PBE+U predicts that ordered SrZr0.5Ti0.5O3 in P4mm, #99 has a calculated lowest direct bandgap of 2.782 eV. r2SCAN+SOC predicts that LiI in Fm-3m has a calculated lowest direct bandgap of 4.774 eV. In the lab, it shows a band gap of 5.9 eV. HSE06@PBE gives ordered W0.5Mo0.5O3 in P4cc, #103 ((001) in-plane biaxial strain of +0.5%) a calculated lowest direct bandgap of 2.416 eV. PBEsol gives ordered Cd0.5Hg0.5Te in P1, #1 a calculated lowest direct bandgap of 0.394 eV. GW (G₀W₀@PBE) gives hexagonal H2CdO2 ((0001) in-plane biaxial strain of +1%) a calculated lowest direct bandgap of 3.955 eV. HSE06@PBE gives Al2B2N3P in Cm, #8 a calculated lowest direct bandgap of 2.626 eV. HSE06@PBE gives RbNaPtI6 in F-43m, #216 a calculated lowest direct bandgap of 0.901 eV. optB88-vdW predicts that LiAlO2 in P3m1, #156 has a calculated lowest direct bandgap of 1.916 eV. LDA predicts that ordered Ta1.5Nb0.5O5 in Pm, #6 ((001) plane strained biaxially by +1.6%, remaining dimensions unchanged) has a calculated lowest direct bandgap of 2.718 eV. optB88-vdW gives NaLaHf2O6 in P4/mmm, #123 a calculated lowest direct bandgap of 3.776 eV. HSE06+D3(BJ) predicts that cubic Rb3Bi in Fm-3m, #225 has a calculated lowest direct bandgap of 0.662 eV. RPBE gives 2H-AuAlO2 a calculated lowest direct bandgap of 1.960 eV. GW (G₀W₀@PBEsol) predicts that GaAl2N3 in P-3m1, #164 ((10-10) plane strained biaxially by +3.6%, remaining dimensions unchanged) has a calculated lowest direct bandgap of 4.540 eV. In the lab, GaAl2N3 (alloy, P63mc) shows a band gap of 4.87 eV (film, optical transmittance and reflectance). PBE0@PBE gives GaAl2PAs2 in Cm a calculated lowest direct bandgap of 2.914 eV. PBE0 predicts that NaBiV4O12 in P-1 (at 5 GPa) has a calculated lowest direct bandgap of 3.186 eV. RPBE+D3 gives SnGe2O6 in C222, #21 a calculated lowest direct bandgap of 2.707 eV. AM05 gives orthorhombic CaTiO3 in Pnma, #62 (+0.5% [001] uniaxial strain) a calculated lowest direct bandgap of 2.386 eV. In experiments on unstrained CaTiO3 (orthorhombic perovskite, Pnma), the smallest direct gap is 3.5 eV (Gamma-Gamma, approximate). HSEsol predicts that Sc2AlN3 in P-3m1, #164 has a calculated lowest direct bandgap of 2.999 eV. HSE06@PBE gives YAl3O6 in R3, #146 (+0.8% [0001] uniaxial strain) a calculated lowest direct bandgap of 6.987 eV. HSE06@PBE gives HgIn2S4 in I-4, #82 a calculated lowest direct bandgap of 2.008 eV. As measured, HgIn2S4 (Fd-3m) has a smallest direct gap of 1.75 eV (optical reflection). RPBE gives a freestanding sheet of BiSbSe2Te (uniaxially strained by +4% along a shortest lattice vector) a calculated lowest direct bandgap of 1.055 eV. HSE06@PBE gives NaIO2Br2 in Cmcm a calculated lowest direct bandgap of 3.010 eV. PBE+D3(BJ) predicts that Ca2CdSnF8 in P4mm, #99 (constrained to the Ca2PbSnF8 lattice) has a calculated lowest direct bandgap of 3.308 eV. HSE06@PBE predicts that In2AlAsSb2 in Imm2 (at 1.5 GPa) has a calculated lowest direct bandgap of 0.699 eV.